DFT results

Calculations on AgIn3P2Se2 (P-4m2) with r2SCAN+rVV10 (remark: without LO-TO splitting) yield a highest zone-center phonon of 329 cm-1.
With r2SCAN, we obtain for alpha-Y2TiO5 (remark: without LO-TO splitting) a highest zone-center phonon of 861 cm-1.
With r2SCAN, we obtain for CaBiO(CO3)F (Pcca) (remark: has imaginary modes; without LO-TO splitting) a highest zone-center phonon of 1508 cm-1.
Calculations on La2NiGaO6 (P2_1/c) with r2SCAN+U (remark: without LO-TO splitting) yield a highest zone-center phonon of 674 cm-1.
Calculations on LaMgInSe3 (Cmcm) with r2SCAN+rVV10 (remark: has imaginary modes; without LO-TO splitting) yield a highest zone-center phonon of 335 cm-1.
Calculations on chromium silicon tritelluride (CrSiTe3) (R-3) with r2SCAN+rVV10 (remark: without LO-TO splitting) yield a highest zone-center phonon of 515 cm-1. Measurements on it find a highest zone-centre phonon of 518.4 cm⁻¹ (single crystal, high-resolution Raman).
Calculations on HgSe (P63/m) with r2SCAN+rVV10 (remark: without LO-TO splitting) yield a highest zone-center phonon of 203 cm-1. Experimentally, HgSe (F-43m) has a highest zone-centre phonon of 133 cm⁻¹ (90 K, Raman scattering).
Calculations on Na3FeF6 (P21/c) with r2SCAN+U (remark: without LO-TO splitting) yield a highest zone-center phonon of 524 cm-1.
Calculations on K2Mg(SO4)2·6H2O (P2_1/c) with r2SCAN (remark: without LO-TO splitting) yield a highest zone-center phonon of 3504 cm-1.
Calculations on ScNiAl2 (Cmcm) with r2SCAN (remark: without LO-TO splitting) yield a highest zone-center phonon of 381 cm-1.
Calculations on Ca2HfRuO6 (P2_1/c) with PBEsol+U (remark: without LO-TO splitting) yield a highest zone-center phonon of 778 cm-1.
Calculations on SrLaAsSe (R3m) with r2SCAN+rVV10 (remark: without LO-TO splitting) yield a highest zone-center phonon of 171 cm-1.
With r2SCAN+U, we obtain for CaAgCrF6 (P-31c) (remark: has imaginary modes; without LO-TO splitting) a highest zone-center phonon of 572 cm-1.
Calculations on thallium tetrafluoroaluminate (TlAlF4) (I4/mcm) with r2SCAN (remark: has imaginary modes; without LO-TO splitting) yield a highest zone-center phonon of 656 cm-1.
With r2SCAN+U, we obtain for La2MgVO6 (R-3) (remark: has imaginary modes; without LO-TO splitting) a highest zone-center phonon of 728 cm-1.
With r2SCAN+rVV10, we obtain for Sr3Ge2P4 (P2_1/c) (remark: without LO-TO splitting) a highest zone-center phonon of 354 cm-1.